PBEsol gives a neutral platinum monovacancy (V<sub>Pt</sub>) in cubic Laves phase CaPt<sub>2</sub> (in the calcium-rich limit, using a cell of 24 atoms) (remark: doubtful: it includes the strain energy of another functional's geometry) a formation energy of 1.2 eV.
r2SCAN gives a (100) thin film of FeCo<sub>2</sub>Ni<sub>2</sub> (thickness ≈ 11 Å, indices referred to the ordered cell, Pt substituted for the outermost Co) a density of states within about 0.2 eV of the Fermi level of 0.921 states/eV per atom, a spin polarisation near the Fermi level of -68.52 % and a largest spin moment on one atom of 3.049 μB.
PBEsol predicts that a 2D form of SiSSe has an electron effective mass of 0.24 m_e.
HSE06@PBE predicts that a (001) thin film of magnesium metasilicate (MgSiO<sub>3</sub>) (≈7 Å thick, O → S substitution at the outermost O sites) has a calculated band gap of 2.9 eV.
When Ga2S3 (Cc) is measured, the band gap is 3.4 eV. HSE06@PBE gives alpha′-digallium trisulfide in Cc, No. 9 a calculated band gap of 2.6 eV.
LDA gives an antimony-for-germanium substitution (Sb<sub>Ge</sub>) in GeSi<sub>2</sub>O<sub>6</sub> in C2, No. 5 (site fraction 1/4) (remark: doubtful: it includes the strain energy of another functional's geometry) a substitution energy of 2.6 eV.
Experiment gives Sc2O3 (Mn2O3 type, Ia-3) a formation enthalpy of -1908.6 kJ/mol (298 K). MACE-MPA-0 (machine-learned potential) predicts that scandium sesquioxide (Sc<sub>2</sub>O<sub>3</sub>) in C2/m, No. 12 has a formation energy of -3.6 eV/atom.
PBE predicts that IrRu<sub>2</sub>NiGe<sub>2</sub> in P-4m2, No. 115 has a density of states within about 0.2 eV of the Fermi level of 1.267 states/eV per atom.
PBE gives Mn substituting for Ni in B2 NiGa in Pm-3m (1 in 16) (remark: doubtful) a net spin moment of the cell of 1.331 μB.
rSCAN predicts that a (11-20) thin film of ZnSiCS (approximately 8 Å thick, indexed in the unit cell of the ordered structure) has an electron affinity of 4.0 eV.
PBE gives the (101) surface of Bi2O2Se in I4/mmm (3.7 Å film) a mean distance to the nearest neighbour of 2.297 Å, a distance between the film's outermost nuclei of 1.989 Å and a shortest distance between two atoms of 2.130 Å.
Experiment gives CoFe (Pm-3m) a volume of 11.66 Å³/atom (diffraction). PBEsol gives CoFe in Cmme a volume of 11 Å³/atom.
PET-OMAD-S (machine-learned potential) gives neutral selenium on the magnesium site (Se<sub>Mg</sub>) in MgZn<sub>2</sub>S<sub>2</sub>Se in P3m1, No. 156 (+1.5% biaxial strain in the (0001) plane of the ordered structure, 24-atom supercell, referenced to the pure elements) a formation energy of 4.5 eV.
SevenNet-l3i5 (machine-learned potential) gives ordered Al<sub>0.5</sub>In<sub>0.5</sub>N in P-4m2, No. 115 a volume of 13 Å³/atom.
PBEsol gives the (001) face of nickel diarsenide (NiAs<sub>2</sub>) in C2/c, No. 15 (5.2 Å thick) a work function of 4.9 eV.
PET-OMAD-S (machine-learned potential) predicts that HfZrRu<sub>2</sub>Sb<sub>2</sub> in R3m, No. 160 has a volume of 20 Å³/atom.